Computed values

Formula  Symmetry  Case  Theory  Remark  Result  expt.
LaIr₃  R3̄m, rhombohedral  -  WC  -  density of states within about 0.4 eV of the Fermi level 0.897 states/eV per atom  -
BN (boron nitride)  P6̄m2, hexagonal  ultrathin sheet, layer count 3  HSE06  -  computed band gap 5.77 eV  BN (P-6m2): optical gap = 5.83 eV (film, 1 layer, UV-vis absorption)
HfTiNbN₃(110) slab  I4mm, tetragonal  4.4 Å thin film  RPBE  -  work function 2.05 eV  -
ordered Ba₀.₅Ca₀.₅FCl  Imma, orthorhombic  -  PBE  -  highest zone-centre vibration of the computed cell 325.9 cm⁻¹  -
reidite (ZrSiO4)  I41/a  -  PBE+rVV10L  doubtful: it includes the strain energy of another functional's geometry  formation energy -3.16 eV per atom  ZrSiO4 (phase not stated): formation enthalpy = -2036 kJ/mol, or -3.517 eV/atom (298 K)
ordered SrSe₀.₅S₀.₅  P4/mmm, tetragonal  -  GW (G₀W₀@PBE)  -  computed band gap 3.69 eV  -
B3As2Sb  P3m1  (11-20) surface, 3.5 Å film  PW91  -  ionization potential 5.25 eV  -
Rb₄PdPtC₄(010) slab  C2/m, monoclinic  8.0 Å thin film  PET-OMat-S (machine-learned potential)  -  surface energy 0.29 J/m²  -
CdHgSSe  P3m1  (11-20) surface, 6.4 Å film  LDA  -  electron affinity 4.37 eV  -
ordered Ta₀.₅Nb₀.₅Cr₂  F4̄3m, cubic  Mn substituting for Ta (Mn_{Ta}), substitution level 1/4  PBEsol  -  substitution energy 1.03 eV  -
ordered W₀.₅Mo₀.₅O₃  Pmn2₁, orthorhombic  Cl substituting for O (Cl_{O}) (site 4 of 6), 4.17% Cl-doped  rev-vdW-DF2  -  lattice constant a 3.787 Å; lattice constant b 15.77 Å; lattice constant c 3.745 Å; mean distance from the doped site to its 2 nearest neighbours 2.451 Å; change in volume per atom 9.779 %  -
VMo₃(010) slab  Cmmm, orthorhombic  8.8 Å thin film  PBEsol  -  mean distance to the nearest neighbour 2.598 Å; distance between the film's outermost nuclei 6.495 Å; shortest distance between two atoms 2.587 Å  -
AgLiS(100) slab  Cmcm, orthorhombic  6.8 Å thin film  LDA  -  surface energy 0.45 J/m²  -
Cd₃Se₂S  Imm2, orthorhombic  -  PET-MAD-S 1.6 (machine-learned potential)  -  formation energy -0.78 eV per atom  -
alpha-tungsten trioxide  P4/nmm, tetragonal  -  r2SCAN  -  computed band gap 0.94 eV  WO3 (monoclinic, P21/c): band gap = 2.61 eV (powder, UV-vis diffuse reflectance)
MgZnSiO₄  Imma, orthorhombic  -  HSE06+D3(BJ)  -  computed widest gap near the Fermi level 4.720 eV; computed gap between filled and empty levels 4.720 eV  -
ordered Mg₀.₅Cd₀.₅Te(112̄0) slab  R3m, rhombohedral  6.9 Å thin film  PET-OMAD-S (machine-learned potential)  -  surface energy 0.32 J/m²  -
ZrTe₂ (zirconium ditelluride)  P3̄m1, trigonal  neutral missing Te atom (V_{Te}), supercell size: 27 atoms, chemical potential limit: Zr-rich  PBE+D3(BJ)  -  formation energy 1.53 eV  -
MoTe₂ (molybdenum ditelluride)  -  As substituting for Te (As_{Te}) in a sheet, 4.17% As-doped  PBE  doubtful  work function 4.96 eV  -
Na₂PdC₂(112̄0) slab  P3̄m1, trigonal  8.9 Å thin film  LDA  -  ionization potential 4.03 eV  -
ordered Mg₀.₅Zn₀.₅Se  P3m1, trigonal  neutral missing Zn atom (V_{Zn}), supercell size: 36 atoms  PBEsol  -  net spin moment of the cell 2 μB; largest spin moment on one atom 0.361 μB  -
Nb₄C₃Si MAX phase  -  -  vdW-DF-cx  doubtful  density of states within about 0.4 eV of the Fermi level 0.403 states/eV per atom  -
VPtNi  Imm2  -  PBE  without LO-TO splitting  highest zone-center phonon frequency 241 cm⁻¹  -
InBi (indium bismuthide)  F4̄3m, cubic  (110)-oriented surface, 11.8 Å thin film  PBEsol  -  ionization potential 4.13 eV  -
Ag₂CeYSe₄(100) slab  C2/m, monoclinic  18.5 Å thin film  PBEsol  -  surface energy 0.21 J/m²  -
CaMnF₄  I4/mcm, tetragonal  Ba substituting for Ca (Ba_{Ca}), substitution level 1/4  PBE  doubtful  substitution energy 0.26 eV  -
Mo3S4Se2  Cm  sheet, 1 layer  PBE+D3(BJ)  -  mean distance to the nearest neighbour 2.427 Å; height between the outermost atoms 3.489 Å; lattice constant a 3.195 Å; lattice constant b 16.57 Å  -
ordered W₀.₂₅Mo₀.₇₅(100) slab  C2/m, monoclinic  8.9 Å thin film  r2SCAN  -  work function 4.68 eV  -
1T-NiTe2  P-3m1  (10-10) surface, 6.7 Å film  PBE  -  mean distance to the nearest neighbour 2.525 Å; distance between the film's outermost nuclei 5.247 Å; shortest distance between two atoms 2.521 Å  -
ordered HfSSe₀.₅Te₀.₅  P3m1, trigonal  Sc substituting for Hf (Sc_{Hf}) (3-fold site), 25% Sc-doped  rVV10  doubtful: the average over energy may be far from the value at the Fermi level itself, and can even change the other way  density of states within about 0.4 eV of the Fermi level 0.177 states/eV per atom  -
La₂Sb(100) slab  I4/mmm, tetragonal  6.9 Å thin film  PBEsol  -  surface energy 0.93 J/m²  -
CuAl2-type Ta₂Ni  I4/mcm, tetragonal  -  LDA  -  lattice constant a 6.121 Å; lattice constant c 4.771 Å; density 15.63 g/cm³; mean distance to the nearest neighbour 2.525 Å; shortest distance between two atoms 2.385 Å  a = 6.216, c = 4.872 Å (diffraction)